Compound  Symmetry  Theory  Remark  Energy of formation [eV per atom]  experiment
Pb2GeSi5  P3m1  LDA  -  0.35  -
MgPb4Se2Te3  R3m  MS2  doubtful: it includes the strain energy of another functional's geometry  -0.33  -
Hf2SnPtSe8  P2/m  r2SCAN  doubtful: it includes the strain energy of another functional's geometry  -0.92  -
In3Ni2Sr  P6/mmm, no. 191  PET-OMat-S (machine-learned potential)  -  -0.21  -
RuLiO3  P2_1/m, no. 11  MACE-MPA-0 (machine-learned potential)  doubtful: it relaxed to a cell whose proportions differ from the given one's by over 8%  -1.36  -
Ag2Cu  P4/nmm  WC  -  0.05  -
Ir4As4Se3S  R3, no. 146  HSE06  -  -0.73  -
Sr2ZrPdO6  Fm-3m  LDA  -  -2.80  -
Ag2SiSe3  Imm2, no. 44  r2SCAN-L  doubtful: it includes the strain energy of another functional's geometry  -0.25  -
AuB4  R-3m, no. 166  HSE06  -  0.62  -
Al2Sc2InYN6  Cm, no. 8  r2SCAN+SOC  -  -1.37  -
Pt2CuAl  P4/mmm  PBEsol  -  -0.71  -
B2 HfCo  -  LDA  not the ground state  -0.45  formation enthalpy = -85.6 kJ/mol (298 K, direct synthesis calorimetry)
Na3CdF6  R3  PBEsol  -  -2.25  -
LuLiSTe  P3m1, no. 156  PBEsol  -  -1.50  -
Gd2Co5IrPt4  Immm  HSE06  doubtful: the cell isn't fully relaxed  -0.64  -
Co2Fe  C2/c  vdW-DF-cx  doubtful: it includes the strain energy of another functional's geometry  0.06  -
YCuIn  P-62m  PET-MAD-S 1.6 (machine-learned potential)  -  -0.51  -
BaCaNb2B8  Immm  AM05  -  -0.41  -
LaAl4  I4/mmm, no. 139  MS1  -  -0.21  LaAl4 (β'): formation enthalpy = -176 kJ/mol, or -0.365 eV/atom
Pb2GeSiS8  C2/m, no. 12  optB86b-vdW  doubtful: it includes the strain energy of another functional's geometry  -0.16  -
Ga4TeSeS2  Cm, no. 8  rVV10  -  -0.57  -
ZnP  P-1, no. 2  HSE06  doubtful: it includes the strain energy of another functional's geometry  -0.19  -
ZnS  P6_222, no. 180  rVV10  -  -0.74  ZnS (β, F-43m): formation enthalpy = -203 kJ/mol